LiAgH2 in Pmn21
functional: PBEsol
formation energy: -0.16 eV per atom

AlBNP in P3m1
functional: rev-vdW-DF2
formation energy: -0.41 eV per atom

AsIn2P in R3m, no. 160
functional: PBE+D3(BJ)
remark: doubtful: it includes the strain energy of another functional's geometry
formation energy: -0.17 eV per atom

Ti2NbCN2 in P-3m1
functional: optB88-vdW
remark: doubtful: it includes the strain energy of another functional's geometry
formation energy: -1.40 eV per atom

Ta7Mn6C8 (tantalum manganese carbide) in P6/m, no. 175
functional: PBE
formation energy: 0.04 eV per atom

Fe13Co3 intermetallic in P4/mmm, no. 123
functional: r2SCAN
remark: doubtful: it includes the strain energy of another functional's geometry
formation energy: -0.10 eV per atom

O4SiSn in P-3m1, no. 164
functional: PBE
remark: doubtful
formation energy: -1.84 eV per atom

GeZr2O6 in C222
functional: PBEsol
remark: doubtful: it includes the strain energy of another functional's geometry
formation energy: -2.70 eV per atom

Li2Au in R3m
functional: PBE
formation energy: -0.27 eV per atom

alpha-B2Mo in P6/mmm, no. 191
functional: SCAN
remark: doubtful: it includes the strain energy of another functional's geometry
formation energy: -0.23 eV per atom
experiment: formation enthalpy = -96.3 kJ/mol (hexagonal, 298 K)

proustite Ag3AsS3
functional: r2SCAN
formation energy: -0.18 eV per atom
experiment: formation enthalpy = -111.3 kJ/mol (powder, 298 K, high-temperature reaction calorimetry)

TaNbC2 in Fd-3m
functional: PBEsol
formation energy: -0.66 eV per atom

As4C2CdGe in P-6m2, no. 187
functional: PBE
remark: doubtful: it includes the strain energy of another functional's geometry
formation energy: 0.87 eV per atom

B2NSb in R3m, no. 160
functional: PBEsol
formation energy: 0.69 eV per atom

Mo4SSeTe6 in Pm
functional: WC
remark: doubtful: it includes the strain energy of another functional's geometry
formation energy: -0.36 eV per atom

Y2Pb2O7 in Fd-3m
functional: SCAN
remark: doubtful: it includes the strain energy of another functional's geometry
formation energy: -2.08 eV per atom